Computed values

At the r2SCAN level, Fe₆BC in Pmc2₁, No. 26 shows a calculated band gap of 0.0 eV.
According to r2SCAN+rVV10, orthorhombic Sb₂Se₃ has a volume of 28 Å³/atom. Experimentally, Sb2Se3 (Pnma) has a volume of 27.09 Å³/atom (diffraction).
At the r2SCAN+U level, La₂Cu₂MgO₆ in I4/mmm, No. 139 shows a net magnetic moment of 0.0 μB/atom.
According to r2SCAN+rVV10, a (0001)-oriented surface of NaCu₄As₂ in R-3m, No. 166 has a surface energy of 0.6 J/m2.